Sc6TeO12 (space group R-3) by DFT-LDA -> calculated bandgap energy 3.7 eV
LaNiCu2 (space group R3m) by DFT (r2SCAN) -> calculated bandgap energy 0.0 eV
Pt7Cu (space group Fm-3m, No. 225), biaxially strained by +1% in the (001) plane by DFT (r2SCAN) -> calculated bandgap energy 0.0 eV
1T-NiTe2 (space group P-3m1, No. 164) by hybrid DFT (HSE06) -> calculated bandgap energy 0.0 eV [observed: band gap 0 eV (a metal, no gap)]
CdZn2STe2 (space group C222, No. 21), biaxially strained by +1% in the (001) plane by HSE12 -> calculated bandgap energy 0.9 eV
TaNb2Cr2N5 (space group Imm2), at 10 GPa by hybrid DFT (HSE06) -> calculated bandgap energy 0.0 eV
C6H12N4O8Si (space group P-1) by TPSSh -> calculated bandgap energy 4.4 eV
U2RuGa8 (space group P4/mmm, No. 123) by hybrid DFT (HSE06) (remark: not the ground state) -> calculated bandgap energy 0.0 eV
Cu2CoGaSe4 (space group Fmm2, No. 42), uud spin arrangement by DFT-LDA -> calculated bandgap energy 0.0 eV
Ag2BaNb2O7 (space group I4/mmm, No. 139) by hybrid DFT (HSE06) -> calculated bandgap energy 2.8 eV
RePtSe2Te2, sheet by DFT (PBEsol) -> calculated bandgap energy 0.0 eV
Mg2GaAl3O8 (space group R3m, No. 160), biaxially strained by +2.4% in the (10-10) plane by DD-RSH-CAM -> calculated bandgap energy 6.9 eV
LiSr2AgP2 (space group P-6m2, No. 187) by LC-ωPBE -> calculated bandgap energy 5.6 eV
Ag2AsPO6 (space group C2/m, No. 12) by hybrid DFT (HSE06) -> calculated bandgap energy 3.0 eV
Ba3SrGe2O6 (space group P-3m1, No. 164), in the Ba3SrSn2O6 lattice by DFT (r2SCAN) -> calculated bandgap energy 2.6 eV
Bi4Sb3Se (space group Pm, No. 6) by hybrid DFT (HSE06) (remark: doubtful: it relaxed to a cell whose proportions differ from the given one's by over 8%) -> calculated bandgap energy 0.0 eV
RuCu4Ni4 (space group I4/mmm, No. 139) by r²SCAN+rVV10 -> calculated bandgap energy 0.0 eV
ScP (space group Fm-3m, No. 225), in the GaP lattice by DFT (PBEsol) -> calculated bandgap energy 0.0 eV [observed: unstrained ScP (Fm-3m): band gap 1.1 eV]
C10H14O4Pt (space group P-1) by hybrid DFT (HSE06) -> calculated bandgap energy 3.5 eV
Y6As5S (space group C2/m, No. 12) by LAK -> calculated bandgap energy 0.0 eV
C10H9N3 (space group P-1, No. 2), at p = 1.5 GPa by HSE06+D3 -> calculated bandgap energy 3.5 eV
IrCoAl2 (space group P4/mmm, No. 123), biaxially strained by +1% in the (001) plane by PBEsol+DMFT -> calculated bandgap energy 0.0 eV
HgZn5Se2Te4 (space group P3m1) by evGW0@r²SCAN -> calculated bandgap energy 0.9 eV
In2GeSTe2 (space group P3m1, No. 156) by hybrid DFT (HSE06) -> calculated bandgap energy 0.0 eV
Ga5As2Sb3 (space group I-4m2, No. 119) by hybrid DFT (HSE06) -> calculated bandgap energy 0.8 eV
RbV2S2O (space group P4/mmm, No. 123) by hybrid DFT (HSE06) -> calculated bandgap energy 0.0 eV
BiF3 (space group P6_3/mmc, No. 194), at p = 2.5 GPa by PBEsol+D3(BJ) -> calculated bandgap energy 5.3 eV
Ba4NiTaO8 (space group Cmmm, No. 65) by hybrid DFT (HSE06) -> calculated bandgap energy 1.7 eV
In5AlP4Sb2 (space group P3m1) by r²SCANh -> calculated bandgap energy 0.2 eV
Y8Au (space group P-62m, No. 189) by WC -> calculated bandgap energy 0.0 eV
HfTaSeTe3 (space group Pm), +2% biaxial strain in the (001) plane by hybrid DFT (HSE06) -> calculated bandgap energy 0.0 eV
PdSe2 (space group Pa-3, No. 205), +1% strain applied along the [010] axis by TM -> calculated bandgap energy 0.0 eV [observed: unstrained PdSe2 (layered pentagonal, Pbca): band gap 0.5 eV (optical transmission and reflection)]